| Crystal | Symmetry | System | Functional | Remark | Result | lab value |
|---|---|---|---|---|---|---|
| Heusler MnCo2Si | - | substitutional Pd on the Co site, 1 in 16 | HSE12s | - | N(E) within ~0.4 eV of E_F 0.444 states/eV per atom; spin polarization near the Fermi level -45.48 %; net spin magnetization integrated over the cell 50.55 Bohr magnetons; maximum spin magnetic moment on a single atom 3.832 Bohr magnetons | - |
| ScAgSe2 | P-3m1, #164 | substitutional Ti on the Sc site, 1 in 9 | HSE06 | doubtful | theoretical largest energy gap near the Fermi level 1.236 eV | - |
| STO | Imma, #74 | substitutional N on the O site (5-fold site), 4.17% N | r2SCAN0 | doubtful | theoretical largest energy gap near the Fermi level 2.932 eV | SrTiO3 (perovskite): band gap = 3.2 eV (n-type anode, band-gap light photon energy) |
| Cu2Ni2Zn4SiGe | P2/m, #10 | - | r2SCAN-L | doubtful: it includes the strain energy of another functional's geometry | enthalpy of formation -0.12 eV atom⁻¹ | - |
| Pd2AuBi | Fm-3m, #225 | substitutional Pb on the Bi site, 1 in 8 | vdW-DF3-opt1 | - | N(E) within ~0.4 eV of E_F 0.352 states/eV per atom | - |
| Fr2TlRhF6 | Fm-3m | - | r2SCAN+SOC | - | enthalpy of formation -2.37 eV atom⁻¹ | - |
| As4Se3O4 | Amm2, #38 | - | PBEsol | - | enthalpy of formation -0.49 eV atom⁻¹ | - |
| Co7Al | Fm-3m | neutral Al-on-Co antisite (next to 12 Co), 32-atom cell | r2SCAN | - | N(E) within ~0.4 eV of E_F 0.647 states/eV per atom; spin polarization near the Fermi level -56.30 %; maximum spin magnetic moment on a single atom 1.905 Bohr magnetons | - |
| Ta4Cr3 | P6/mmm, #191 | - | HISS | - | N(E) within ~0.4 eV of E_F 0.517 states/eV per atom | - |
| ordered MgS0.5Te0.5 | I-42d, #122 | (110) facet, 6.4 Å film | TPSS | doubtful: it includes the strain energy of another functional's geometry | γ_surf 0.44 J m⁻² | - |
| Ti4RhAg | - | thin (110)-oriented layer, about 8 Å thick, with Au for the outermost Rh | LDA | - | work function Φ 4.35 eV | - |
| MgCdZn4S6 | R3m, #160 | substitutional In on the Cd site, 1 in 4 | r2SCAN | doubtful: the moment doesn't fit the electron count, so bands are partly filled on this k-mesh | net spin magnetization integrated over the cell 0.778 Bohr magnetons; maximum spin magnetic moment on a single atom 0.175 Bohr magnetons | - |
| Mg2Cd2Se3Te | Cm, #8 | - | HSE06 | - | theoretical largest energy gap near the Fermi level 1.948 eV; theoretical occupied-unoccupied gap 1.948 eV | - |
| BiScTe3 | R3m, #160 | two-dimensional structure, 1 layer | LDA+SOC | doubtful | E_vac − E_CBM 5.11 eV | - |
| FePt3 | P63/mmc, #194 | (10-11) facet, 9.7 Å film | r2SCAN | - | γ_surf 1.97 J m⁻² | - |
| BFN | Fm-3m, #225 | neutral Nb monovacancy, 40-atom cell, from the pure elements | r2SCAN | not the ground state; doubtful | defect formation energy 11.82 eV | - |
| Sc3Ru2Al | P4/mmm | - | PBEsol | - | N(E) within ~0.2 eV of E_F 0.503 states/eV per atom; VRH shear modulus G 60.31 GPa; isotropic Young's modulus in the Voigt–Reuss–Hill (VRH) scheme 154.9 GPa; elastic tensor component C11 222.4 GPa; elastic tensor component C12 75.23 GPa; elastic tensor component C13 84.51 GPa | - |
| pentaniobium trisilicide | Fmmm, #69 | substitutional Ir on the Si site (10-fold site), 1 in 12 | r2SCAN | - | unit-cell edge length a 9.335 angstrom; cell length b 9.347 angstrom; c 11.88 angstrom; avg. dopant–NN distance (10 neighbors) 2.796 angstrom; relative change in mean atomic volume 0.558 % | - |
| Ta3B4 | Immm, #71 | substitutional Mo on the Ta site (12-fold site), 1 in 15 | TM | - | N(E) within ~0.4 eV of E_F 0.287 states/eV per atom | - |
| Pd9NiSn2 | P4/mmm, #123 | - | PBEsol | not the ground state; doubtful | elastic tensor component C33 226.4 GPa; elastic tensor component C44 81.44 GPa; Poisson's ratio (Voigt–Reuss–Hill average) 0.373 | - |
| NiAgIn2 | Imm2, #44 | (100) facet, 8.8 Å film | LDA | - | N(E) within ~0.2 eV of E_F 0.464 states/eV per atom | - |
| VW4Si3 | I4/mcm | (101) surface, 8.6 Å film | r2SCAN | - | average nearest-neighbor distance ⟨d_NN⟩ 2.503 angstrom; film thickness (nucleus to nucleus) 7.260 angstrom; minimum distance between any two atoms 2.420 angstrom | - |
| SrMg4Ga2 | Cmmm, #65 | (100) facet, 4.5 Å film | r2SCAN+SOC | - | work function Φ 3.11 eV | - |
| Ti3Nb3Ge2Si | P-62m, #189 | (10-10) facet, 5.9 Å film | PBEsol | - | γ_surf 2.51 J m⁻² | - |
| FeBiSbF8 | Cm, #8 | - | BEEF-vdW | - | net magnetic moment μ 0.36 μ_B/atom | - |
| SrCaAuAg | - | (110) film, about 8 Å thick, with Hg for the outermost Ag | PBEsol | - | average nearest-neighbor distance ⟨d_NN⟩ 3.114 angstrom; distance between the outermost atomic planes 5.597 angstrom; nearest-neighbour distance from a substitution site to the rest of the slab 3.170 angstrom | - |
| Al7SiP6As2 | Imm2, #44 | far pair | HSE06 | doubtful: the run may have ended in a false, metastable or unconverged electronic or spin state | theoretical largest energy gap near the Fermi level 1.772 eV | - |
| strontium orthogermanate | Fddd, #70 | substitutional In on the Ge site, 1 in 4 | r2SCAN+rVV10 | - | net spin magnetization integrated over the cell 1 Bohr magnetons; maximum spin magnetic moment on a single atom 0.198 Bohr magnetons | - |
| α2-trititanium aluminide | - | - | HSE06 | - | theoretical occupied-unoccupied gap 0.000 eV | - |
| Mg3S2Te | Cm, #8 | - | mBJ | - | harmonic mean of the directional hole effective masses 0.820 m_0 | - |
| manganese monogermanide | P6/mmm, #191 | - | HISS | - | N(E) within ~0.2 eV of E_F 0.368 states/eV per atom; spin polarization near the Fermi level -13.82 %; maximum spin magnetic moment on a single atom 3.425 Bohr magnetons | MnGe (B20 cubic, P213): ordered moment = 1.83 μB (for Mn, 10 K, neutron powder diffraction) |
| Fe3Co4NiB4 | Amm2, #38 | substitutional Al on the Co site (next to 4 B, 2 Co and 9 Fe), 1 in 12 | PBEsol | - | N(E) within ~0.4 eV of E_F 0.935 states/eV per atom; spin polarization near the Fermi level -30.98 %; net spin magnetization integrated over the cell 23.37 Bohr magnetons; maximum spin magnetic moment on a single atom 1.740 Bohr magnetons | - |